Simulation summary

compound & space group & system & theory & remark & result & lab value \\
\hline
tetragonal GeS2 & I-42d & - & LDA & doubtful: it relaxed to a cell whose proportions differ from the given one's by over 8% & average volume per atom 22 Å3/atom & volume 22.88 Å³/atom (diffraction) \\
CrNi5 & P-62m & (10-10) surface, 11.0 Å film & HSE06 & - & D(E) averaged from about 0.2 eV below to about 0.2 eV above E$_{F}$ 0.279 states/eV per atom; spin polarization near E$_{F}$ -18.78 %; largest on-site spin moment 3.252 μB & - \\
Cd7S2Se3Te2 & Cm & I substituting for Te (site 1 of 2), 1 in 6 & PBEsol & - & substitution energy E$_{sub}$ 0.2 eV & - \\
ZrTaC$_{2}$ & - & (010) slab, about 9 Å thick, with Mo for the outermost Ta & PBEsol & - & computed band gap 0.0 eV & - \\
Y$_{8}$Si$_{3}$Te$_{4}$Se & R$\bar{3}$m, rhombohedral & - & rMS-RPBEl & - & D(E) averaged from about 0.4 eV below to about 0.4 eV above E$_{F}$ 0.276 states/eV per atom & - \\
Ti$_{2}$Te & I4/mmm, tetragonal & H$_{\mathrm{i}}^{×}$, 27-atom cell & r2SCAN+SOC & - & D(E) averaged from about 0.4 eV below to about 0.4 eV above E$_{F}$ 0.788 states/eV per atom & - \\
Ir$_{2}$Al$_{3}$ & P$\bar{3}$m1, trigonal & V$_{\mathrm{Al}}^{×}$ (6-fold site), 45-atom cell & HSE06 & - & D(E) averaged from about 0.4 eV below to about 0.4 eV above E$_{F}$ 0.407 states/eV per atom & - \\
Cu$_{2}$SnCl$_{6}$ & R$\bar{3}$, rhombohedral & 2D slab, 2 layers & HSE06+D3 & - & average distance from each atom to its closest neighbor 2.281 angstrom; geometric thickness (center to center of the outermost atoms) 9.017 angstrom; mean interlayer spacing ⟨d⟩ 6.120 angstrom & - \\